Relaxed structures from a DFT study of Sr on W's site in WO3 (P21/c)

They can include metastable forms and reference structures, such as a clean host or a free molecule. Learned potentials proposed many of the starting structures, and made any amorphous part.

A periodic cell (O48SrW15, charge -2), relaxed in r2SCAN with forces of up to 0.20 eV/Å left:
64
Lattice="0 -10.3897 0 10.5708 0 0.0118 5.0934 -5.1948 7.7434" pbc="T T T"
O 3.806 -7.002 0.04
O 9.439 -6.844 0.044
O 6.551 -3.531 0.032
O 2.683 -10.775 1.412
O 9.276 -10.12 1.4
O 7.871 -10.529 1.535
O 7.643 -5.401 1.553
O 4.865 -5.028 1.564
O 5.273 -10.199 1.745
W 6.552 -8.87 1.692
O 2.261 -5.502 1.662
W 1.368 -3.872 1.658
O 10.264 -4.749 1.755
Sr 11.501 -9.393 1.93
W 6.368 -4.102 1.882
O 5.468 -7.48 2.134
O 10.906 -2.181 2.092
W 3.99 -11.661 2.175
O 8.112 -7.917 2.16
W 3.722 -6.602 2.211
W 9.266 -6.352 2.231
O 2.88 -2.895 2.151
O 5.522 -2.407 2.199
W 9.201 -1.548 2.226
O 8.116 -2.916 2.271
O 2.915 -8.117 2.396
O 10.76 -7.237 2.399
O 6.437 -4.35 3.737
O 6.647 -9.387 3.768
O 11.864 -4.167 3.818
O 9.27 -11.377 3.893
O 3.79 -11.261 3.885
O 3.843 -6.104 3.898
O 8.997 -5.982 3.931
O 11.792 -9.751 4.257
O 4.862 -13.165 5.34
O 7.635 -12.803 5.341
W 6.609 -9.1 5.504
O 4.973 -8.044 5.486
O 10.18 -7.971 5.46
O 10.258 -13.216 5.587
O 12.901 -12.753 5.588
O 7.621 -7.601 5.572
O 12.882 -7.586 5.563
W 11.903 -3.891 5.56
W 6.389 -14.085 5.714
W 11.678 -8.954 5.824
O 5.388 -10.584 5.956
O 7.966 -10.267 5.992
W 14.506 -6.585 6.044
O 5.318 -5.422 6.05
O 10.663 -5.356 5.997
W 9.199 -11.777 6.097
W 14.415 -11.562 6.092
W 9.131 -6.365 6.059
O 7.936 -5.026 6.122
O 13.271 -5.032 6.056
O 10.543 -10.618 6.318
O 13.295 -10.19 6.282
O 6.34 -13.777 7.431
O 11.727 -13.882 7.685
O 6.467 -8.785 7.67
O 14.386 -7.013 7.749
O 9.264 -6.895 7.722

A periodic cell (O120SrW39, charge -4), relaxed in r2SCAN with forces of up to 0.15 eV/Å left:
160
Lattice="5.0934 -10.3897 7.7434 -10.3788 -5.1948 -7.7494 5.4774 -10.3897 -7.7316" pbc="T T T"
Sr -3.684 -14.348 -13.656
O -1.083 -16.58 -11.555
O -6.588 -11.247 -11.507
O -3.7 -14.866 -11.296
W 1.549 -14.207 -9.969
O 0.033 -18.44 -9.947
O -2.569 -18.021 -9.933
O -5.284 -13.182 -9.896
O 0.02 -13.217 -9.928
O -2.558 -12.793 -9.925
W -3.742 -14.172 -9.708
O 0.489 -15.837 -9.478
O -4.848 -10.619 -9.471
W -1.047 -22.031 -9.399
O -2.219 -20.621 -9.364
W -1.054 -16.803 -9.419
W -6.38 -11.619 -9.395
W -1.048 -11.607 -9.41
O 0.497 -10.621 -9.364
O -2.203 -10.216 -9.439
O -2.173 -15.412 -9.252
O -7.54 -10.203 -9.322
O -4.856 -15.814 -9.201
O 1.542 -19.231 -7.79
O 1.521 -14.005 -7.831
O 4.137 -12.166 -7.76
O -3.783 -8.816 -7.844
O -6.276 -6.959 -7.782
O -1.035 -22.478 -7.698
O -1.031 -17.301 -7.723
O -3.755 -13.915 -7.67
O -6.401 -12.047 -7.69
O -1.132 -12.02 -7.705
O -7.837 -5.777 -6.283
O 4.763 -10.303 -6.226
O -0.118 -20.515 -6.058
W 1.462 -19.634 -6.076
O -2.646 -15.834 -6.109
O 2.585 -15.838 -6.058
O -0.067 -15.402 -6.071
W 1.489 -14.349 -6.1
O -5.379 -10.192 -6.093
O -0.148 -10.116 -6.088
W -3.874 -9.157 -6.112
W 1.451 -9.233 -6.055
O 2.609 -21.067 -6.016
O 5.194 -15.382 -6.028
O -2.697 -10.6 -6.035
O -5.32 -5.021 -6.045
W -3.821 -14.469 -5.897
O 2.4 -10.738 -5.946
O -2.275 -18.396 -5.603
O 3.016 -18.437 -5.576
O 0.436 -17.998 -5.553
W -1.09 -16.989 -5.576
O 2.952 -13.268 -5.59
O 0.36 -12.783 -5.641
O -2.262 -8.023 -5.602
O -4.818 -7.613 -5.608
O 0.398 -7.557 -5.576
W 4.117 -16.986 -5.541
O -2.29 -13.173 -5.509
O -4.937 -12.777 -5.508
O 5.701 -12.803 -5.518
W -6.434 -11.783 -5.521
W -1.179 -11.756 -5.543
W 4.168 -11.781 -5.505
O -7.485 -8.217 -5.484
O 2.995 -8.04 -5.534
W -6.521 -6.649 -5.549
W -1.149 -6.601 -5.542
W -1.228 -22.133 -5.439
O 3.335 -23.64 -5.239
O 0.342 -22.829 -5.188
O -3.857 -14.677 -4.006
O 1.456 -19.86 -3.933
O -1.195 -16.591 -3.864
O 6.707 -14.679 -3.891
O 1.391 -14.634 -3.942
O -3.858 -9.442 -3.936
O 1.366 -9.412 -3.896
O -3.893 -4.229 -3.947
O 4.239 -21.633 -3.789
O 4.073 -16.611 -3.819
O 4.119 -11.377 -3.772
O -6.552 -11.283 -3.837
O -1.101 -11.317 -3.839
O -1.21 -6.22 -3.816
O -2.685 -12.783 -2.455
O -5.503 -13.177 -2.398
O -0.158 -18.431 -2.292
O -2.773 -2.432 -2.251
W 1.352 -19.422 -2.228
W 6.662 -19.436 -2.173
O -2.761 -18.022 -2.209
O 2.516 -18.023 -2.184
O 7.793 -18.009 -2.157
W 1.368 -14.228 -2.23
W 6.66 -14.23 -2.191
O -0.154 -13.228 -2.177
O 5.134 -13.22 -2.188
O 2.518 -12.84 -2.216
W -3.932 -9.037 -2.229
W 1.345 -9.046 -2.177
O -2.772 -7.63 -2.18
O 2.498 -7.63 -2.159
W 1.376 -3.834 -2.213
O -0.157 -2.836 -2.242
O 5.121 -18.435 -2.14
W -3.927 -14.097 -2.096
O -0.179 -8.038 -2.139
O 8.17 -20.626 -1.69
W -1.232 -16.815 -1.706
W 4.045 -16.831 -1.671
O -5.016 -15.795 -1.695
O 0.309 -15.839 -1.728
O 5.568 -15.827 -1.683
O -2.386 -15.434 -1.713
O 2.895 -15.428 -1.722
W -1.261 -11.646 -1.688
O -4.999 -10.634 -1.708
O -2.403 -10.237 -1.709
O 2.865 -10.243 -1.698
W -1.258 -6.427 -1.68
O 0.269 -5.425 -1.705
O -2.407 -5.022 -1.719
W 4.05 -11.63 -1.646
O 0.277 -10.625 -1.638
O -3.912 -13.684 -0.401
O 1.344 -14.026 -0.08
O 6.559 -13.928 -0.064
O 6.671 -19.21 -0.026
O 3.981 -17.205 0.046
O -1.371 -12.08 0.016
O 3.894 -12.114 0.047
O 1.393 -8.749 -0.047
O -1.314 -6.816 0.036
O 1.297 -3.554 -0.033
O 7.669 -15.763 1.583
W 1.251 -14.391 1.645
W 6.544 -14.35 1.648
O 5.011 -10.226 1.632
O -0.241 -10.12 1.607
O 2.36 -5.474 1.623
O 2.442 -15.788 1.701
O 5.023 -15.357 1.711
O 2.417 -10.601 1.7
W 1.284 -9.166 1.66
W 1.279 -4.018 1.668
O 0.346 -12.693 2.089
O 2.836 -13.238 2.216
O 5.494 -12.76 2.196
W 3.927 -11.801 2.197
O 2.798 -8.006 2.24
O 0.198 -7.568 2.156
W -1.271 -11.782 2.254
O 6.554 -14.65 3.828
O 1.208 -9.431 3.84
O 3.889 -11.364 3.901
W 3.876 -11.634 6.053

A periodic cell (O120SrW39, charge -2), relaxed in r2SCAN:
160
Lattice="5.0934 -10.3897 7.7434 -10.3788 -5.1948 -7.7494 5.4774 -10.3897 -7.7316" pbc="T T T"
Sr -3.371 -14.753 -13.671
O -1.12 -16.505 -11.606
O -6.358 -11.412 -11.533
O -3.695 -14.831 -11.289
O 0.022 -18.428 -9.978
O -2.579 -17.985 -9.924
W 1.564 -14.184 -9.942
O 0.017 -13.207 -9.901
O -2.566 -12.769 -9.887
O -5.286 -13.203 -9.797
W -3.731 -14.16 -9.686
O 0.492 -15.85 -9.503
W -1.068 -21.994 -9.405
O -2.22 -20.582 -9.392
W -1.044 -16.801 -9.441
W -6.366 -11.596 -9.4
W -1.034 -11.601 -9.38
O -4.826 -10.615 -9.4
O 0.499 -10.608 -9.361
O -7.513 -10.172 -9.421
O -2.207 -10.197 -9.395
O -2.141 -15.406 -9.285
O -4.831 -15.816 -9.192
O 1.497 -19.215 -7.777
O 1.516 -14.043 -7.806
O -6.488 -6.807 -7.752
O -1.083 -22.46 -7.711
O -1.045 -17.28 -7.71
O -6.464 -11.963 -7.678
O -1.088 -12.033 -7.678
O 4.111 -12.021 -7.72
O -3.72 -8.803 -7.75
O -3.693 -13.977 -7.643
O -7.447 -5.991 -7.02
O 2.607 -15.889 -6.062
W 1.585 -14.383 -6.075
O -2.682 -10.692 -6.057
O 4.81 -10.158 -6.133
O -0.164 -10.141 -6.07
W -3.747 -9.266 -6.05
O -0.096 -20.61 -6.042
W 1.337 -19.51 -6.045
O -2.668 -15.831 -6.018
O -0.041 -15.42 -6.017
O 5.191 -15.343 -6.022
O -5.343 -10.155 -6.035
W 1.334 -9.088 -6.042
O -5.332 -5.008 -6.003
O 2.577 -21.022 -5.93
O 2.339 -10.731 -5.884
W -3.994 -14.229 -5.828
W -1.253 -16.871 -5.744
O -2.246 -18.425 -5.601
O 0.42 -18 -5.59
O 3.01 -13.302 -5.618
O 0.428 -12.809 -5.584
O -4.961 -12.712 -5.561
O 5.663 -12.682 -5.579
O 2.982 -8.093 -5.558
O 0.363 -7.552 -5.605
W -1.104 -22.28 -5.498
W 4.044 -22.053 -5.455
O 3.037 -18.467 -5.549
W 4.134 -17.041 -5.528
O -2.254 -13.203 -5.491
W -1.085 -11.831 -5.515
W -6.627 -11.619 -5.545
W 3.975 -11.56 -5.528
O -7.525 -8.056 -5.498
O -2.252 -8.052 -5.548
O -4.783 -7.61 -5.469
W -6.315 -6.705 -5.525
W -1.272 -6.498 -5.536
O 0.387 -23.145 -5.444
O 3.299 -23.599 -5.232
O -3.862 -14.646 -3.993
O 1.362 -19.786 -3.864
O -1.161 -16.625 -3.869
O 1.418 -14.623 -3.918
O 6.673 -14.583 -3.892
O -3.814 -9.464 -3.904
O 1.339 -9.383 -3.881
O -3.88 -4.185 -3.926
O 4.194 -21.598 -3.754
O 4.081 -16.617 -3.816
O -1.085 -11.345 -3.821
O 4.084 -11.348 -3.767
O -6.573 -11.245 -3.83
O -1.221 -6.199 -3.801
O -5.526 -13.147 -2.391
O -2.735 -12.726 -2.394
W 6.65 -19.407 -2.183
O -2.806 -17.978 -2.212
O 2.494 -17.992 -2.155
O 7.764 -17.971 -2.168
W 1.384 -14.191 -2.21
W 6.64 -14.197 -2.173
O 2.501 -12.794 -2.193
W -3.919 -9.026 -2.201
W 1.345 -9.012 -2.165
O -2.79 -7.605 -2.154
O 2.483 -7.596 -2.16
W 1.359 -3.809 -2.205
O -0.191 -2.834 -2.177
O -2.79 -2.396 -2.201
W 1.361 -19.411 -2.148
O 5.099 -18.422 -2.128
W -3.959 -14.044 -2.075
O -0.17 -13.228 -2.146
O 5.115 -13.196 -2.147
O -0.198 -8.028 -2.117
O -0.193 -18.425 -2.032
W -1.232 -16.73 -2.015
O -2.358 -15.371 -1.832
O 8.179 -20.577 -1.729
W 4.041 -16.809 -1.661
O -5.003 -15.79 -1.728
O 0.308 -15.835 -1.731
O 5.569 -15.811 -1.688
O 2.899 -15.395 -1.716
W -1.248 -11.617 -1.657
O -5.009 -10.619 -1.692
O -2.389 -10.201 -1.688
O 2.879 -10.199 -1.695
W -1.246 -6.414 -1.656
O 0.278 -5.421 -1.686
O -2.399 -5.004 -1.703
W 4.054 -11.588 -1.629
O 0.286 -10.616 -1.613
O -3.935 -13.803 -0.349
O 1.331 -14.021 -0.058
O 6.629 -19.196 -0.023
O 6.608 -13.977 -0.041
O -1.393 -12.045 0.042
O 1.401 -8.758 -0.031
O 1.291 -3.535 -0.027
O 3.956 -17.181 0.055
O 3.886 -12.073 0.062
O -1.299 -6.81 0.058
O -0.223 -10.138 1.633
O 7.685 -15.838 1.653
O 5.028 -15.371 1.731
W 6.601 -14.426 1.668
W 1.183 -14.236 1.685
O 2.435 -10.604 1.728
O 5 -10.194 1.667
W 1.305 -9.193 1.674
O 2.354 -5.354 1.717
W 1.109 -3.816 1.703
O 2.403 -15.801 1.759
O 0.285 -12.695 2.082
O 2.839 -13.253 2.186
O 5.515 -12.771 2.173
W 3.978 -11.825 2.194
O 2.812 -7.974 2.249
O 0.235 -7.556 2.159
O 6.523 -14.613 3.829
O 1.193 -9.407 3.833
O 3.898 -11.408 3.903
W 3.875 -11.59 6.059

A periodic cell (O120SrW39), relaxed in r2SCAN:
160
Lattice="5.0934 -10.3897 7.7434 -10.3788 -5.1948 -7.7494 5.4774 -10.3897 -7.7316" pbc="T T T"
Sr -4.17 -14.679 -13.694
O -1.041 -16.537 -11.523
O -6.436 -11.19 -11.464
O -3.682 -14.887 -11.396
O 0.067 -18.408 -9.948
O -2.554 -18.022 -9.928
W 1.55 -14.226 -9.936
O -5.26 -13.173 -9.934
O 0.047 -13.218 -9.914
O -2.552 -12.849 -9.899
W -1.032 -21.941 -9.797
W -3.746 -14.216 -9.808
O -2.186 -20.628 -9.401
W -1.05 -16.813 -9.375
O 0.487 -15.819 -9.398
W -6.332 -11.574 -9.419
W -1.061 -11.612 -9.425
O -4.815 -10.588 -9.416
O -2.213 -10.225 -9.448
O -7.498 -10.192 -9.316
O -4.875 -15.804 -9.239
O -2.207 -15.439 -9.247
O -0.385 -23.979 -7.86
O -0.875 -22.627 -7.856
O 1.552 -19.165 -7.802
O 1.541 -13.996 -7.776
O -3.729 -8.769 -7.821
O -1.068 -17.337 -7.692
O -3.793 -13.902 -7.715
O -6.356 -12.061 -7.677
O -1.084 -12.01 -7.709
O 4.138 -12.041 -7.671
O -6.339 -6.955 -7.73
O -0.146 -15.433 -6.155
O -7.771 -5.568 -6.2
O 2.581 -21.008 -6.06
O -0.1 -20.458 -6.075
W 1.509 -19.539 -6.087
O -2.673 -15.848 -6.134
W 1.345 -14.435 -6.084
O -5.267 -10.249 -6.115
W -3.853 -9.106 -6.098
O -5.237 -5.08 -6.057
O 2.57 -15.82 -6.019
O 5.201 -15.297 -5.991
W -3.795 -14.451 -6.032
O -2.517 -10.532 -6.044
O 3.088 -10.412 -6.022
O 0.23 -10.308 -6.016
W 1.524 -9.046 -6.041
O 5.695 -12.497 -5.658
W -6.416 -11.845 -5.7
O 3.009 -18.379 -5.571
O 0.374 -12.862 -5.582
W -1.181 -11.756 -5.555
O 3.067 -7.885 -5.557
O -4.839 -7.641 -5.597
O 0.422 -7.624 -5.634
O 3.005 -23.659 -5.535
O -2.297 -18.416 -5.51
O 0.413 -17.957 -5.513
W -1.146 -17.031 -5.521
W 4.151 -16.918 -5.532
O -2.291 -13.195 -5.548
O -4.932 -12.816 -5.481
W 3.965 -11.938 -5.454
O -7.548 -8.097 -5.47
O -2.246 -8.007 -5.545
W -6.514 -6.551 -5.518
W -1.214 -6.532 -5.55
W -1.092 -22.018 -5.415
O 2.945 -13.357 -5.392
O 0.409 -22.877 -5.272
O -3.786 -14.722 -3.966
O 1.437 -19.826 -3.927
O 1.322 -14.7 -3.908
O 6.673 -14.59 -3.902
O -6.575 -11.233 -3.93
O -3.823 -9.44 -3.941
O 1.527 -9.39 -3.9
O -3.875 -4.246 -3.91
O 4.058 -21.813 -3.824
O 4.107 -16.57 -3.81
O -1.23 -16.528 -3.837
O -1.167 -11.39 -3.832
O 4.085 -11.418 -3.762
O -1.13 -6.186 -3.83
O -5.439 -13.169 -2.595
W -3.948 -14.188 -2.273
W 1.37 -19.375 -2.227
W 6.654 -19.425 -2.203
O -0.137 -18.375 -2.239
O -2.746 -18.013 -2.221
O 2.556 -18.007 -2.204
O 7.837 -18.025 -2.203
W 1.346 -14.241 -2.212
W 6.624 -14.185 -2.185
O -0.156 -13.214 -2.161
O 5.117 -13.2 -2.158
O -2.73 -12.857 -2.221
O 2.514 -12.848 -2.211
W -3.884 -8.993 -2.245
W 1.384 -9.001 -2.185
O -0.146 -8.016 -2.187
O -2.722 -7.608 -2.215
W 1.37 -3.819 -2.209
O -0.145 -2.814 -2.186
O -2.747 -2.441 -2.183
O 5.151 -18.399 -2.141
O 2.529 -7.593 -2.13
O -4.991 -10.62 -1.792
O 5.569 -21.001 -1.709
O 8.149 -20.631 -1.693
W 4.056 -16.805 -1.657
O -5.039 -15.769 -1.681
O 5.587 -15.8 -1.666
O 2.885 -15.424 -1.695
W -1.227 -11.615 -1.672
O 0.284 -10.607 -1.7
O -2.402 -10.234 -1.703
W -1.214 -6.407 -1.664
O 0.315 -5.412 -1.67
O -2.375 -5.025 -1.711
W -1.276 -16.798 -1.641
O 0.255 -15.799 -1.647
O -2.465 -15.416 -1.569
W 4.01 -11.62 -1.606
O 2.858 -10.226 -1.647
O -4.426 -13.55 -0.333
O 6.602 -13.914 -0.062
O 6.711 -19.187 -0.034
O 3.984 -17.216 0.049
O 1.365 -13.986 -0.039
O -1.31 -12.026 0.038
O 1.325 -8.786 -0.044
O -1.286 -6.796 0.047
O 1.322 -3.513 -0.03
O 3.893 -12.094 0.084
O 7.731 -15.743 1.553
W 6.56 -14.381 1.635
O 2.386 -5.392 1.594
O 2.487 -15.777 1.744
O 5.068 -15.404 1.666
W 1.232 -14.317 1.679
O 2.42 -10.583 1.724
O -0.282 -10.188 1.663
O 5.035 -10.208 1.683
W 1.201 -9.221 1.664
W 1.32 -3.952 1.671
O 0.194 -12.8 2.137
O 5.469 -12.785 2.193
W -1.461 -11.88 2.194
W 3.932 -11.796 2.23
O 2.79 -7.977 2.18
O 0.188 -7.563 2.155
O 2.796 -13.208 2.251
O 6.535 -14.656 3.836
O 1.21 -9.402 3.811
O 3.899 -11.37 3.936
W 3.837 -11.629 6.088

A periodic cell (O120SrW39, charge +2), relaxed in r2SCAN with forces of up to 0.11 eV/Å left:
160
Lattice="5.0934 -10.3897 7.7434 -10.3788 -5.1948 -7.7494 5.4774 -10.3897 -7.7316" pbc="T T T"
Sr -4.008 -14.36 -14.077
O -1.066 -16.503 -11.655
O -3.773 -14.773 -11.646
O -6.521 -11.192 -11.495
O 0.045 -18.381 -10.008
O -2.557 -18.03 -9.95
W 1.614 -14.305 -9.954
W -3.782 -14.216 -10.009
O 0.074 -13.232 -9.965
O -5.27 -13.15 -10.011
O -2.547 -12.863 -9.977
O 0.453 -15.799 -9.468
W -1.088 -21.988 -9.381
W -1.087 -16.808 -9.423
O -4.877 -15.777 -9.366
O -2.256 -15.44 -9.422
W -0.974 -11.757 -9.427
W -6.35 -11.588 -9.386
O -4.839 -10.582 -9.446
O 0.448 -10.617 -9.423
O -2.201 -10.289 -9.4
O -2.255 -20.623 -9.349
O -7.548 -10.21 -9.323
O 1.472 -19.135 -7.798
O 1.506 -13.956 -7.791
O -3.817 -13.913 -7.828
O -3.763 -8.776 -7.818
O -6.119 -7.109 -7.766
O -1.011 -22.465 -7.688
O -1.091 -17.244 -7.726
O 4.116 -12.187 -7.681
O -1.051 -12.09 -7.707
O -6.348 -12.03 -7.682
O -7.776 -5.604 -6.759
O 2.748 -10.505 -6.163
O 4.161 -10.11 -6.221
O 2.562 -20.962 -6.094
W 1.414 -19.501 -6.089
O -2.679 -15.775 -6.135
O 2.6 -15.799 -6.094
O -0.117 -15.394 -6.109
W -3.836 -14.368 -6.147
W 1.413 -14.434 -6.103
O -2.571 -10.564 -6.123
O -5.292 -10.209 -6.06
W -3.776 -9.21 -6.112
O -0.14 -20.445 -6.035
O 5.227 -15.339 -6.019
O 0.08 -10.248 -5.989
W 1.337 -8.916 -6.022
O 3.064 -23.586 -5.555
O -2.329 -18.363 -5.557
O 2.981 -18.358 -5.574
O -2.315 -13.185 -5.602
O 5.702 -12.667 -5.559
O -2.313 -7.971 -5.563
O -7.601 -7.912 -5.617
O 0.303 -7.516 -5.556
W -6.334 -6.603 -5.598
W -1.354 -6.432 -5.553
O 0.366 -17.932 -5.5
W -1.197 -16.961 -5.522
W 4.146 -16.959 -5.521
O 2.928 -13.281 -5.453
O -4.898 -12.812 -5.49
O 0.374 -12.833 -5.518
W -6.414 -11.795 -5.522
W -1.129 -11.812 -5.525
O 2.933 -7.911 -5.537
O -4.852 -7.61 -5.497
W -1.204 -22.034 -5.433
W 4.075 -11.923 -5.44
O 0.325 -22.851 -5.289
O -3.794 -14.765 -3.954
O 1.533 -19.894 -3.937
O 1.365 -14.684 -3.924
O 6.717 -14.601 -3.919
O -3.815 -9.462 -3.942
O 1.471 -9.401 -3.911
O -3.832 -4.256 -3.934
O 4.037 -21.725 -3.804
O -1.285 -16.51 -3.818
O 4.052 -16.545 -3.818
O -1.296 -11.452 -3.812
O -6.516 -11.356 -3.821
O 4.046 -11.401 -3.772
O -1.296 -6.123 -3.829
O -0.084 -18.475 -2.352
W -4.012 -14.315 -2.293
O -5.43 -13.227 -2.265
W 1.552 -19.548 -2.224
W 6.629 -19.406 -2.179
O 5.128 -18.385 -2.18
O -2.711 -18.024 -2.197
O 2.556 -18.045 -2.207
W 1.334 -14.215 -2.234
W 6.623 -14.196 -2.208
O -0.197 -13.22 -2.207
O 5.11 -13.194 -2.202
O 2.507 -12.841 -2.206
W -3.942 -9.028 -2.249
W 1.389 -9.024 -2.194
O -0.147 -7.998 -2.214
O -2.737 -7.661 -2.166
W 1.372 -3.821 -2.21
O -0.096 -2.724 -2.193
O -2.729 -2.45 -2.206
O 7.835 -18.04 -2.141
O 2.526 -7.626 -2.141
O -2.816 -13.025 -1.888
W -1.048 -17.086 -1.714
W 4.022 -16.791 -1.656
O 0.232 -15.805 -1.691
O 5.539 -15.784 -1.693
O 2.823 -15.433 -1.673
O -5.04 -10.597 -1.717
O 0.221 -10.6 -1.727
O -2.477 -10.303 -1.679
W -1.222 -6.472 -1.666
O 0.241 -5.381 -1.72
O -2.428 -5.059 -1.661
O 8.116 -20.648 -1.584
W -1.255 -11.635 -1.642
W 4.021 -11.628 -1.613
O 2.823 -10.254 -1.644
O -5.05 -15.679 -1.408
O -2.501 -15.577 -1.337
O 1.288 -13.886 -0.055
O 6.531 -13.887 -0.069
O 6.549 -19.077 -0.015
O -2.259 -15.031 0.023
O 1.297 -8.776 -0.047
O -1.25 -6.834 0.046
O 1.288 -3.551 -0.044
O 3.963 -17.195 0.051
O 3.953 -12.065 0.081
O -1.243 -11.984 0.076
O 7.658 -15.709 1.57
W 6.498 -14.338 1.629
O 2.373 -15.727 1.668
O -0.233 -15.36 1.659
O 4.985 -15.341 1.691
W 1.174 -14.185 1.663
O 2.43 -10.564 1.715
O 5.019 -10.177 1.669
O -0.265 -10.134 1.705
W 1.243 -9.18 1.666
O 2.464 -5.346 1.655
W 1.299 -3.979 1.656
O 2.791 -13.162 2.231
O 0.201 -12.71 2.196
O 5.465 -12.739 2.242
W -1.478 -11.738 2.21
O 2.787 -7.956 2.185
O 0.193 -7.56 2.208
W 3.939 -11.741 2.263
O 6.521 -14.62 3.831
O 1.244 -9.414 3.849
O 3.917 -11.295 3.971
W 3.787 -11.659 6.133

A periodic cell (O120SrW39, charge +4, atomic moments summing to 1.7 μB), relaxed in r2SCAN with forces of up to 0.13 eV/Å left:
160
Lattice="5.0934 -10.3897 7.7434 -10.3788 -5.1948 -7.7494 5.4774 -10.3897 -7.7316" pbc="T T T"
Sr -3.807 -14.628 -13.964
O -3.682 -14.827 -11.568
O -1 -16.52 -11.511
O -6.352 -11.274 -11.532
O 0.057 -18.44 -9.966
W -3.776 -14.198 -9.951
O -5.271 -13.184 -9.992
O -2.581 -18.021 -9.935
W 1.426 -14.385 -9.916
O 0.014 -13.262 -9.892
O -2.56 -12.846 -9.936
W -1.164 -16.883 -9.497
W -1.071 -21.983 -9.41
O -2.21 -20.59 -9.428
O 0.464 -15.904 -9.378
O -2.187 -15.443 -9.361
W -6.329 -11.556 -9.398
W -1.059 -11.628 -9.399
O -4.785 -10.586 -9.404
O -7.482 -10.165 -9.38
O -2.22 -10.217 -9.439
O -4.811 -15.817 -9.327
O 1.546 -19.2 -7.782
O 1.541 -13.984 -7.782
O -3.791 -13.936 -7.819
O -3.712 -8.777 -7.762
O -1.083 -22.407 -7.711
O -1.139 -17.374 -7.727
O 4.026 -12.264 -7.699
O -6.362 -12.011 -7.697
O -1.082 -12.028 -7.683
O -6.561 -6.643 -7.712
O -7.455 -5.897 -7.071
O -0.099 -15.412 -6.167
O 4.212 -10.143 -6.249
O -0.105 -20.496 -6.056
W 1.453 -19.569 -6.073
O -2.683 -15.813 -6.149
O 2.61 -15.831 -6.061
W 1.437 -14.463 -6.097
W -3.857 -14.396 -6.137
O -2.571 -10.639 -6.08
O 2.791 -10.525 -6.139
O -5.281 -10.208 -6.061
W -3.732 -9.276 -6.073
O 2.568 -21.019 -6.005
O 5.247 -15.335 -6.026
W 1.351 -8.946 -6.018
O -5.39 -4.991 -6.017
W -1.181 -17.063 -5.855
O 0.09 -10.273 -5.943
O 3.149 -23.662 -5.578
O -2.306 -18.405 -5.556
O 0.385 -17.94 -5.599
O -2.282 -13.247 -5.572
O 5.767 -12.603 -5.631
O 0.322 -7.527 -5.583
O 0.348 -23.021 -5.491
W -1.14 -22.118 -5.486
O 3.01 -18.403 -5.54
W 4.159 -16.999 -5.517
O 0.409 -12.858 -5.525
O -4.876 -12.812 -5.544
W -1.108 -11.871 -5.511
W -6.413 -11.807 -5.541
O -2.263 -8.036 -5.524
O -7.517 -7.926 -5.542
O 2.948 -7.949 -5.538
O -4.78 -7.61 -5.466
W -6.246 -6.639 -5.456
W -1.34 -6.483 -5.531
O 2.969 -13.324 -5.427
W 4.09 -11.946 -5.449
O -1.191 -16.49 -3.967
O -3.97 -14.819 -4.016
O 1.368 -19.764 -3.891
O 1.345 -14.68 -3.896
O 6.678 -14.565 -3.918
O -3.803 -9.473 -3.928
O 1.486 -9.37 -3.899
O -3.94 -4.317 -3.901
O 4.065 -21.795 -3.795
O 4.085 -16.562 -3.816
O -1.243 -11.507 -3.778
O -6.475 -11.372 -3.838
O 4.102 -11.44 -3.773
O -1.263 -6.143 -3.817
W -4.17 -14.53 -2.311
O -5.444 -13.265 -2.27
W 1.373 -19.418 -2.176
W 6.646 -19.411 -2.178
O 5.124 -18.403 -2.157
O -2.752 -17.993 -2.204
O 2.52 -18 -2.185
O 7.834 -18.029 -2.15
W -1.253 -16.755 -2.206
W 6.563 -14.27 -2.189
W 1.359 -14.213 -2.205
O -0.211 -13.218 -2.157
O 5.108 -13.214 -2.159
O 2.488 -12.817 -2.191
W -3.907 -9.051 -2.226
W 1.422 -8.93 -2.196
O -0.134 -7.993 -2.187
O -2.734 -7.648 -2.16
O 2.539 -7.533 -2.175
W 1.337 -3.84 -2.209
O -0.15 -2.798 -2.198
O -2.838 -2.478 -2.24
O -0.184 -18.363 -2.095
O -2.452 -15.384 -1.84
O -2.869 -12.898 -1.811
O 5.556 -21.021 -1.694
W 4 -16.834 -1.659
O 0.211 -15.814 -1.692
O 5.566 -15.823 -1.695
O 2.854 -15.415 -1.685
O -4.979 -10.642 -1.712
O 0.408 -10.584 -1.667
O -2.355 -10.259 -1.724
O 2.923 -10.171 -1.682
O 0.281 -5.402 -1.698
O -2.409 -5.025 -1.672
W -1.49 -1.419 -1.651
O 8.138 -20.653 -1.599
W 4.036 -11.586 -1.617
W -1.075 -11.538 -1.641
W -1.256 -6.427 -1.649
O -5.066 -15.868 -1.518
O -3.417 -13.296 -0.659
O 6.574 -13.942 -0.053
O 6.563 -19.128 -0.013
O 3.94 -17.208 0.048
O 1.287 -13.972 -0.031
O 1.355 -8.765 -0.037
O 1.346 -3.552 -0.04
O 3.919 -12.063 0.068
O -1.187 -11.933 0.067
O -1.272 -6.818 0.059
O 7.649 -15.758 1.638
W 6.484 -14.406 1.645
O 5.007 -10.21 1.618
O 2.328 -15.816 1.716
O 4.953 -15.366 1.673
W 1.209 -14.236 1.695
O 2.416 -10.613 1.721
O -0.257 -10.147 1.71
W 1.259 -9.202 1.669
O 2.47 -5.343 1.69
W 1.299 -3.985 1.662
O 2.805 -13.249 2.218
O 5.467 -12.763 2.208
O 0.247 -12.739 2.186
W -1.425 -11.79 2.22
W 3.938 -11.785 2.23
O 2.816 -7.984 2.191
O 0.221 -7.565 2.195
O 6.506 -14.619 3.829
O 1.25 -9.41 3.848
O 3.882 -11.364 3.938
